Simulation summary

We ran MACE-MPA-0 (machine-learned potential) on HfGeO4 in Cmmm and found that its volume is 11 Å³/atom. In the lab, HfGeO4 (I41/a) shows a volume of 10.34 Å³/atom (diffraction).

We ran PET-OMat-S (machine-learned potential) on BaSrRu$_{2}$O$_{6}$ in P4/mmm (under 3 GPa pressure) and found that its volume is 13 Å³/atom.

When Li$_{2}$GeWO$_{6}$ in R-3 ((10-10) plane strained biaxially by +1.2%) is calculated with DFT-PBE, the volume is 10 Å³/atom.

When Ga2NP in P3m1 is calculated with DFT-PBEsol, the volume is 16 Å³/atom.

We ran DFT-PBEsol on pyrite-type palladium disulfide and found that its volume is 17 Å³/atom. When PdS2 (Pbca) is measured, the volume is 18.99 Å³/atom (diffraction).

We ran revPBE on Ta$_{2}$Nb$_{2}$C$_{2}$TeS in Pmm2 (ε_[010] = +1%, uniaxial) and found that its volume is 15 Å³/atom.

When ordered Si$_{2.25}$Ge$_{0.75}$N$_{4}$ in P1 ((100) plane strained biaxially by -1%) is calculated with DFT (r2SCAN), the volume is 11 Å³/atom.

When CaHfAs$_{2}$ in R-3m is calculated with DFT-PBEsol, the volume is 22 Å³/atom.